Formula	Space group	Case	experimental value	Theory	Remark	ω$_{max}$(Γ) [cm⁻¹]
PtPdNi$_2$Ge$_4$	Pm, #6	-	-	MACE-MPA-0 (machine-learned potential)	without LO-TO splitting	244
ordered AlP$_{0.25}$As$_{0.25}$Sb$_{0.5}$	Cm, #8	biaxial ε$_∥$ = +1%, (100) plane	-	GGA-PBEsol	without LO-TO splitting	404
Na$_4$RuPtSb$_4$	C2/m, #12	-	-	MACE-MPA-0 (machine-learned potential)	without LO-TO splitting	188
Cd3HgS3Se	Pm	-	-	Stillinger-Weber (force field)	without LO-TO splitting	371
SnP$_3$	R$\bar{3}$m, #166	+4.5% uniaxial deformation along [0001]	-	PET-OMat-S (machine-learned potential)	without LO-TO splitting	403
SrPbZrTiO$_6$	Pmm2, #25	-	-	MACE-MPA-0 (machine-learned potential)	without LO-TO splitting	736
zincblende TaN	-	-	-	SevenNet-0 (machine-learned potential)	without LO-TO splitting	201
ordered Hg$_{0.5}$Cd$_{0.5}$Se	P3m1, #156	under +1.5% shear between [1$\bar{1}$00] and [0001]	-	PET-OMAD-S+D3(BJ) (machine-learned potential)	without LO-TO splitting	192
LiBO$_2$	I$\bar{4}$2d, #122	-	-	GGA-PBEsol	without LO-TO splitting	956
ScPb3B3	R3m	-	-	PET-OMat-S (machine-learned potential)	without LO-TO splitting	973
YAlO$_3$	R$\bar{3}$c, #167	-3.6% uniaxial deformation along [0001]	-	GGA-PBEsol	without LO-TO splitting	784
ordered Si$_{0.5}$Ge$_{0.5}$	P6$_3$mc, #186	biaxial ε$_∥$ = -1.5%, (11$\bar{2}$0) plane	Si0.5Ge0.5 (diamond-type random alloy, Fd-3m): highest zone-centre phonon = 490 cm⁻¹ (film, 300 K, Raman scattering)	PET-OMAD-S (machine-learned potential)	without LO-TO splitting	488
Sr2SiCO6	R32	-	-	SevenNet-l3i5+D3(BJ) (machine-learned potential)	without LO-TO splitting	1344
Sb2Te3	R-3m	at 6 GPa	Sb2Te3 (rhombohedral, R-3m) at ambient pressure: highest zone-centre phonon = 165 cm⁻¹ (Raman spectroscopy)	PBE+D3	without LO-TO splitting	173
ZrSiO$_4$	F$\bar{4}$3m, #216	(110) plane strained biaxially by -1.5%, remaining dimensions unchanged	unstrained ZrSiO4 (zircon, tetragonal, I41/amd): highest zone-centre phonon = 1008 cm⁻¹ (Raman spectroscopy)	DFT-LDA	without LO-TO splitting	1109
KAgN$_2$O$_4$	Cm, #8	-	-	SevenNet-l3i5+D3(BJ) (machine-learned potential)	without LO-TO splitting	1316